Computed values

hexagonal vanadium(III) iodide (P63/mcm) | r2SCAN+U+rVV10 (remark: the magnetic order is undecided) | largest atomic moment: 2.01 μB | magnetisation: 0.00 T | lead of parallel spins over the best other order: -1 meV per magnetic atom; vs experiment: VI3 (R-3): saturation moment per atom = 0.3 μB (magnetization)
monoclinic HgAl2Te4 (C2/m) | DFT (r2SCAN) | formation energy: -0.4 eV/atom
cubic Nb6InSn (F4132) | DFT (PBE) | bulk modulus: 159 GPa
hexagonal MgAu2Pb (P63/mmc) | DFT (r2SCAN) | density: 12.05 g/cm³ | energy above competing phases: 96 meV/atom | cohesive energy: 3.11 eV/atom | states at Fermi level: 0.31 per eV per atom
orthorhombic iron trichloride (Immm) | r2SCAN+U+rVV10 | volume: 22 Å³/atom; vs experiment: FeCl3 (R-3): volume = 23.12 Å³/atom (diffraction)
orthorhombic lanthanum tungsten nitride (Pna21) | G0W0@r2SCAN | least direct gap by G0W0 from r2SCAN: 1.40 eV | excess of the least direct gap over the band gap by G0W0 from r2SCAN: 0.00 eV; vs experiment: LaWN3 (R3c): smallest direct gap = 2.2 eV (powder)
CaFe2O4 (Pnma) | DFT (r2SCAN) | largest atomic moment: 3.84 μB | magnetisation: 0.00 T | lead of parallel spins over the best other order: -151 meV per magnetic atom; vs experiment: ordered moment = 4 μB (for Fe, 4.2 K)
tetragonal TbPd3Au4 (P4222) | DFT (r2SCAN) | density: 15.13 g/cm³ | states at Fermi level: 0.291 per eV per atom
CsRbO (R3m) | DFT (r2SCAN) | net magnetic moment: 0.0 μB/atom
orthorhombic KTeF7 (Cmcm) | hybrid DFT (HSE06) | calculated band gap: 5.5 eV
tetragonal ThVO4 (P4/nmm), bands: r2scan | DFT (r2SCAN) | width of the frontier d band: 1.09 eV | strongest hopping in the frontier d bands: 0.127 eV | dimensions in which the strong hoppings join the ions: 2 | spread of the frontier d orbitals' levels: 0.00 eV
monoclinic K2MnPdCl6 (P21/c), transition: Néel | PBE force theorem, mean field | mean-field Néel temperature by the force theorem: 417 K